First-principles data

When La2Hf2O7 (C2/m) is calculated with SCAN+rVV10, the theoretical E_g^dir is 4.596 eV.

We ran HSE06+D3(BJ) on C22H18O2 (P-1) and found that its theoretical E_g^dir is 3.085 eV.

We ran HSE06+D3 on As2O3 (R3m) (-3% strain applied along the [1-100] axis) and found that its theoretical E_g^dir is 4.735 eV, its hole conductivity effective mass (directional harmonic mean) is 1.225 m₀, its E_strain is 6.990 meV/atom and its σ (uniaxial, tension positive) is -3.871 GPa. In the lab, unstrained As2O3 (monoclinic, P21/c) shows a band gap of 4.0 eV.

We ran B3PW91 on Ti3Pt2NiSi3 (P3m1) (-2% strain applied along the [11-20] axis) and found that its theoretical E_g^dir is 2.194 eV.

We ran DFT-LDA on ZnP2 (Pna21) and found that its theoretical E_g^dir is 1.739 eV. Measurements on ZnP2 (P41212) find a smallest direct gap of 2.46 eV (optical spectra).

We ran HSE06+D3(BJ) on Hf3S3Se2Te (Cm) and found that its theoretical E_g^dir is 0.676 eV.

We ran HSE06 hybrid DFT on Pb2SnSiAs4 (I-4) and found that its theoretical E_g^dir is 0.641 eV.

When In2Si2O7 (C2/m) (-0.8% strain applied along the [001] axis) is calculated with DFT (PBEsol), the theoretical E_g^dir is 2.845 eV.

When Mg2SnGeP4 (I-4) is calculated with HSE03, the theoretical E_g^dir is 2.111 eV and the hole conductivity effective mass (directional harmonic mean) is 0.331 m₀.

When Ba2OPo (P4/nmm) is calculated with RS-DDH, the theoretical E_g^dir is 2.669 eV.

When wurtzite AlAs is calculated with PBE0@PBE, the theoretical E_g^dir is 3.142 eV. Experimentally, AlAs (zincblende, F-43m) has a smallest direct gap of 3.03 eV (300 K, excitonic gap, photoluminescence).

When Sb4N6S (Pnnm) is calculated with DD-r2SCANH, the theoretical E_g^dir is 2.209 eV.